Computed values

## perovskite KTO
HSE06 results
calculated min. direct gap: 4.21 eV
experimental value: smallest direct gap = 4.35 eV (single crystal, spectroscopic ellipsometry)

## orthorhombic cesium copper iodide (CsCu2I3) (space group Cmcm, #63), based on the r²SCAN-rVV10 crystal structure
HSE06 results
calculated min. direct gap: 3.24 eV

## monoclinic titanium trisulfide (space group P2_1/m, #11)
optB86b-vdW results
calculated min. direct gap: 0.29 eV
experimental value: band gap = 1.3 eV

## monoclinic Ba2B6O9(OH)4 (space group P2_1, #4), single point on the r2SCAN geometry
mTASK results
calculated min. direct gap: 8.75 eV

## monoclinic tantalum tetrachloride (space group C2/m, #12)
HSE06+D3 results
calculated min. direct gap: 2.16 eV

## NaInTe2 (space group I4/mcm), on the r2SCAN+rVV10 structure
r2SCAN0 results
calculated min. direct gap: 2.39 eV

## monoclinic Nb3Se5Cl7 (space group P2_1/m, #11), based on the r²SCAN-rVV10 crystal structure
DD-RSH-CAM with spin-orbit coupling results
calculated min. direct gap: 2.69 eV
experimental value: band gap = 1.49 eV (monoclinic, 300 K)

## monoclinic bismuth cadmium sulfide (Bi2CdS4) (space group C2/m, #12)
B3LYP results
calculated min. direct gap: 2.78 eV

## cubic CsSnCl3 (space group Pm-3m)
AM05 results
calculated min. direct gap: 0.80 eV
experimental value: band gap = 2.83 eV (cubic perovskite, powder, 300 K, UV-visible diffuse reflectance)

## OsO2 (space group P42/mnm)
HSE06 results
calculated min. direct gap: 0.53 eV

## hexagonal InGaO3 (space group P63/mmc)
RPBE results
calculated min. direct gap: 1.45 eV
experimental value: InGaO3 (β-Ga2O3 type, C2/m): band gap = 3.3 eV (approximate)

## orthorhombic potassium peroxide (space group Cmce, #64)
revTPSS results
calculated min. direct gap: 2.90 eV

## pyrite FeS2 (space group Pa-3)
HSE06 results
calculated min. direct gap: 2.73 eV

## monoclinic tungsten tetrachloride (space group C2/m, #12)
vdW-DF2 results
calculated min. direct gap: 0.26 eV

## orthorhombic BaV2O6·H2O (space group P2_12_12_1, #19)
vdW-DF2 results
calculated min. direct gap: 2.93 eV

## tetragonal barium manganese arsenide (space group I4/mmm, #139), single point on the r2SCAN geometry
HSE06 results
calculated min. direct gap: 1.33 eV

## zinc-blende GaSb (space group F-43m)
revPBE+D3 results
calculated min. direct gap: 0.16 eV
experimental value: band gap = 0.67 eV (direct)

## orthorhombic rhenium heptoxide (space group P2_12_12_1, #19)
B3LYP results
remark: it relaxed far from the starting structure
calculated min. direct gap: 4.61 eV

## orthorhombic praseodymium scandate (space group Pnma, #62)
SCAN results
remark: 4f levels left out
calculated min. direct gap: 4.90 eV
experimental value: band gap = 4.74 eV

## rhombohedral sulphur (space group R-3, #148)
r2SCAN+D3 results
calculated min. direct gap: 2.25 eV

## monoclinic dipotassium tungstate (space group C2/m, #12)
PBE0 results
calculated min. direct gap: 7.07 eV

## tetragonal rubidium copper titanium sulfide (Rb2Cu2TiS4) (space group P4_2/mcm, #132)
B3LYP results
calculated min. direct gap: 3.37 eV

## β-lithium gallium oxide, single point on the r2SCAN geometry
B3LYP results
calculated min. direct gap: 5.43 eV
experimental value: optical gap = 5.6 eV (at an unstated temperature, on a sample made by ion exchange)

## alpha-gallium trifluoride, single point on the r2SCAN geometry
QSGW with the vertex results
calculated min. direct gap: 11.74 eV
experimental value: band gap = 9.6 eV (rhombohedral)